First-principles data

PBEsol gives Pb6Sn4S6TeSe3 (Cm) a ΔE_mix vs. R3m Pb3Sn2S3Se2 and R3m Pb3Sn2S3Te2 of 3.312 meV atom⁻¹. r²SCAN predicts that C_O in Cu7O12Sr (No. 204) (1 in 24) has an electronic DOS in a window of about ±0.4 eV centered on the Fermi energy of 0.451 states/eV per atom. PBEsol predicts that Ag2HgSnS2Te2 (Fmm2) has an average volume per atom of 28.2 A^3/atom. r²SCAN+rVV10 predicts that neutral F_i in IrO6Sc2 (No. 136) (36-atom cell) has an electronic DOS in a window of about ±0.4 eV centered on the Fermi energy of 0.557 states/eV per atom. Experiment gives BiInS3 (Pnma) a band gap of 1.3 eV (film, 500 nm, optical absorption). r²SCAN+SOC predicts that BiInS3 (No. 62) has a calculated energy band gap of 1.52 eV. rVV10 predicts that P_Se in SeTeW (No. 59) (1 in 8) (remark: doubtful) has a total spin magnetic moment of the cell of 0.094 μ_B and a highest spin moment of any atom of 0.013 μ_B. r²SCAN+D3(BJ)-ATM predicts that a two-dimensional structure of Br2NbO (No. 5) (1 layer) has an E_form of -1.86 eV atom⁻¹. LDA gives the (110) surface of Ga2SnTe (I-42d) (8.7 Å film) an IP of 4.60 eV. MS0 predicts that CaIrSn(10-10) (No. 189) (6.2 Å film) (remark: doubtful: it includes the strain energy of another functional's geometry) has a surface energy σ of 1.20 J/m². PBEsol predicts that a neutral Ce vacancy in CePd2Ge2 (I4/mmm) (25-atom cell) has an average outward displacement of the defect's nearest neighbors of 0.004 Å and a maximum host-atom displacement of 0.029 Å. Experimentally, Mg0.5Zn0.5O (alloy, P63mc) has a band gap of 4.5 eV (film). HISS predicts that neutral V_Mg in ordered Mg0.5Zn0.5O (No. 115) (32-atom cell) (remark: doubtful) has a calculated largest spacing between adjacent energy levels near the Fermi level of 1.531 eV. evGW0@r²SCAN gives H_O (site 2 of 4) in O7Si2TiY (No. 5) (14.3% H) a calculated largest spacing between adjacent energy levels near the Fermi level of 4.131 eV and a calculated energy separation between the highest filled and lowest empty states of 2.651 eV.